At the MS0 level, iron digermanide (P4/mmm, tetragonal) (ferromagnetic (001) planes stacked antiferromagnetically) shows a net magnetic moment μ of 0.00 Bohr magnetons per atom.
According to DFT-PBEsol, USn (Pm-3m) (remark: without LO-TO splitting) has a maximum zone-center phonon frequency (no LO-TO splitting) of 132 cm^-1.
According to r2SCAN-L, B2PAs (R3m) has a computed E_g (direct) of 2.858 eV.
According to rVV10, C5H5I3GaN (P21/c) (on the lattice of C5H5Br3GaN) has a bulk modulus K of 26 GPa.
At the PET-OMat-S (machine-learned potential) level, Ti4RuCu3 (Pmm2) shows a bulk modulus K of 132 GPa.
According to HSE12s, A15 Nb3Sn (Pm-3n) (-1% biaxial strain in the (110) plane) has a cell volume per atom of 18.4 Å³/atom. Measurements on unstrained Nb3Sn (Pm-3n) find a volume of 18.42 Å³/atom (diffraction).
According to DFT (r2SCAN), SnSiP2 (I-42d, tetragonal) has a D(E) averaged from about 0.2 eV below to about 0.2 eV above E_F of 0.115 states/eV per atom.
At the DFT (r2SCAN) level, Hg2PbSe2Te (Immm, orthorhombic) (cell parameters taken from PbCd2Se2Te) shows an average nearest-neighbor distance of 2.890 Å and an average of the 6 shortest interatomic distances from the Hg site of 2.984 Å.
At the r2SCAN+D3(BJ) level, La4SiGeBr4 (P2/m, monoclinic) (shear strain of +3.6% between the [100] and [010] directions) shows an E_strained − E_unstrained of 3.357 meV atom⁻¹ and a σ_shear of 0.886 GPa.
At the DFT (LDA) level, Pb5Zn3Se4Te4 (Cm, monoclinic) (remark: doubtful: it includes the strain energy of another functional's geometry) shows a ΔH_f of -0.25 eV per atom.
At the MS2 level, Ga6NPAs4 (Pm, monoclinic) shows a D(E) averaged from about 0.4 eV below to about 0.4 eV above E_F of 0.025 states/eV per atom.
According to hybrid DFT (HSE06), MgZn6Te7 (magnesium zinc telluride) (R3m, rhombohedral) (biaxial ε_∥ = +1.5%, (11-20) plane) has a computed band gap of 2.08 eV.
At the DFT (r2SCAN) level, SnCu2SeS2 (Cc, monoclinic) (remark: without LO-TO splitting) shows a maximum zone-center phonon frequency (no LO-TO splitting) of 339 cm^-1.
According to hybrid DFT (HSE06), Sr7Bi3O2 (strontium bismuth oxide) (I4/mmm, tetragonal) has a cell volume per atom of 30.5 Å³/atom.
At the DFT (r2SCAN) level, Pb3MgSe4 (R-3m) shows a cell volume per atom of 27.2 Å³/atom.
At the DFT-PBEsol level, YSc2In2N5 (yttrium scandium indium nitride) (Immm, orthorhombic) shows a cell volume per atom of 12.4 Å³/atom.
At the rVV10 level, C9H6AuClN3PS3 (P-1, triclinic) (under 6 GPa pressure) (remark: doubtful: the cell isn't fully relaxed) shows a CBM effective mass of 3.41 m0.
According to EAM (force field), Pt7Al intermetallic (Fm-3m, cubic) (uniaxial [111] strain of +2%) has an E_strained − E_unstrained of 3.492 meV atom⁻¹ and a tension-positive uniaxial stress of 3.533 GPa.
According to rev-vdW-DF2, CuSbSeTe (R-3m, rhombohedral) has a computed E_g (direct) of 0.382 eV.
At the HSEsol level, CrMoC2 (chromium molybdenum carbide) (P-6m2, hexagonal) shows a single-crystal elastic constant C13 of 207.6 GPa, a single-crystal elastic constant C33 of 961.9 GPa, a single-crystal elastic constant C44 of 309.6 GPa, a ν_H of 0.222, a polycrystalline longitudinal sound velocity of 9.852 km s⁻¹ and a S-wave velocity of the polycrystalline material of 5.892 km s⁻¹.
At the HSE12s level, W3Ta2NbAl2 (Pm) shows a cell volume per atom of 16.2 Å³/atom.
At the DFT-PBEsol level, InAl2N3 (indium aluminum nitride) (Amm2, orthorhombic) shows a CBM effective mass of 0.20 m0.
According to rVV10, carbon disulphide (Pbcn, orthorhombic) (under 6 GPa pressure) has a cell volume per atom of 18.9 Å³/atom.
According to DFT-PBEsol, W6Os7 intermetallic (R-3m, rhombohedral) (cell parameters taken from W6Fe7) has a D(E) averaged from about 0.4 eV below to about 0.4 eV above E_F of 0.644 states/eV per atom.
According to SevenNet-l3i5 (machine-learned potential), tetragonal scheelite lutetium niobate (biaxial ε_∥ = +0.8%, (001) plane) has an E_strained − E_unstrained of 1.570 meV atom⁻¹ and a direction-averaged in-plane stress σ_ip (positive for tension) of 2.549 GPa.
At the DFT (LDA) level, Hf2VIn intermetallic (P4/mmm, tetragonal) shows a D(E) averaged from about 0.2 eV below to about 0.2 eV above E_F of 1.090 states/eV per atom and a Fermi-surface average of v_F of 2.782 10⁵ m/s.
According to EAM (force field), CoPtNi2Ag4 intermetallic (I4mm, tetragonal) has a single-crystal elastic constant C44 of 71.91 GPa, a ν_H of 0.351, a polycrystalline longitudinal sound velocity of 4.359 km s⁻¹, a S-wave velocity of the polycrystalline material of 2.088 km s⁻¹ and a Θ_D (elastic) of 286.2 K.
At the PET-MAD-S 1.6+D3(BJ) (machine-learned potential) level, BaAu2F12 (barium gold fluoride) (P-4m2, tetragonal) shows a ΔH_f of -1.71 eV per atom.
At the rMS-RPBEl level, Al2In2PAs3 (Cmmm, orthorhombic) shows a R at 589 nm of 50.38 %, a RI at 589 nm of 5.062, a RI at 193 nm of 1.095 and an Im(ñ) at 193 nm of 2.473.
According to r2SCAN+SOC, Ta7Ru intermetallic (I4/mmm, tetragonal) has a cell volume per atom of 17.3 Å³/atom.
At the PBEsol+D3(BJ) level, Cd2Zn2S2SeTe (C2, monoclinic) shows a cell volume per atom of 24.0 Å³/atom.
According to DFT-PBEsol, MnPd2Co (I4/mmm) has a net magnetic moment μ of 1.53 Bohr magnetons per atom.